With TM, we obtain for Pd4PtAg4 intermetallic [I4/mmm] (under uniaxial strain of +2% in the [001] direction) a volume of 15.6 Å³/atom.
With PET-OMat-S (machine-learned potential), we obtain for GaSiO3 [P-31m] a volume of 11.8 Å³/atom.
Calculations on TiRh2In intermetallic [Fm-3m] with PBEsol yield a volume of 15.3 Å³/atom.
Calculations on Ti2TaMo3 intermetallic [Cmmm] with EAM (force field) yield a volume of 16.5 Å³/atom.
With GFN1-xTB (tight binding), we obtain for AlAs (aluminum arsenide) a volume of 21.7 Å³/atom. In the lab, it shows a volume of 22.67 Å³/atom (diffraction).
With r2SCAN, we obtain for NbMoAg2Al4 [P-4m2] a volume of 16.0 Å³/atom.
With rVV10, we obtain for 1T-PtSe2 a volume of 21.8 Å³/atom. Measurements on PtSe2 (P-3m1) find a volume of 20.18 Å³/atom (diffraction).
Calculations on Li2MgC2O6 [R-3m] with MACE-MPA-0 (machine-learned potential) yield a volume of 10.4 Å³/atom.